formula, symmetry, system, method, remark, result, observed
Mg₃Y₂Au₄, No. 164, "(101̄0) facet, 12.3 Å thick film", r2SCAN, doubtful: the cell's symmetry or starting geometry may have kept it from a lower structure, work function 3.25 eV, -
Sr₂ScO₃Cl, No. 129, "(100) facet, 10.2 Å thick film", PBEsol, -, ionization energy 4.43 eV, -
ZnHg₃S₄, No. 186, -, r2SCAN, -, average electron effective mass 0.05 mₑ, -
tetradymite Bi₂Te₂S, -, -, RS-DDH, -, calculated widest band gap in the vicinity of the Fermi level 0.570 eV; calculated ε(lowest unoccupied) − ε(highest occupied) 0.570 eV, "band gap = 0.22 eV (polycrystal, from the Seebeck coefficient against temperature)"
Y₂Zn₈InGa, No. 71, -, r2SCAN, -, N(E) within ~0.4 eV of EF 0.321 states/eV per atom; mixing enthalpy with respect to Cmmm YZn₄Ga and Cmmm YZn₄In 3.712 meV atom⁻¹, -
Mg₂OsRuO₈, No. 3, -, HSE06, doubtful, calculated band gap 0.61 eV, -
Pt₂Ni, No. 139, -, r2SCAN+SOC, -, net spin moment 0.54 μ_B/atom, -
TiPt₂Se₃Te₃, No. 156, "Bi_Te center (site 3 of 3), on 1 of 12 sublattice sites", optPBE-vdW, doubtful: it includes the strain energy of another functional's geometry, substitution energy E_sub 0.21 eV, -
BaSrPt₂Ga₂, No. 164, "La_Ba center, on 1 of 4 sublattice sites", PBEsol, -, N(E) within ~0.4 eV of EF 0.647 states/eV per atom, -
Ca2Au2PSb, P3m1, "neutral Ca vacancy (site 1 of 2), 24-atom cell, from the pure elements", SCAN+rVV10, doubtful: it includes the strain energy of another functional's geometry, formation energy 3.79 eV, -
YSc₄CuS₈, No. 160, "Br_S center (next to 1 Cu and 3 Sc), on 1 of 16 sublattice sites", LDA, doubtful: it includes the strain energy of another functional's geometry, substitution energy E_sub 0.09 eV, -
Ir₈Ni₃, No. 12, "(001) facet, 9.3 Å thick film", PBEsol, -, work function 4.76 eV, -
SrSbO₂Cl, No. 63, -, SevenNet-0+D3(BJ) (machine-learned potential), -, average volume per atom 18.8 Å³ per atom, -
scandium arsenate, No. 63, -, SevenNet-l3i5 (machine-learned potential), -, incompressibility 75 GPa, -
Ga₄Al₂AsSb₅, No. 5, "(100) facet, 6.4 Å thick film", HSE06, -, calculated minimum direct band gap 0.619 eV, -
ScTlGeCl₆, No. 149, -, PET-OMat-S (machine-learned potential), without LO-TO splitting, highest optical phonon frequency at Γ 279 1/cm, -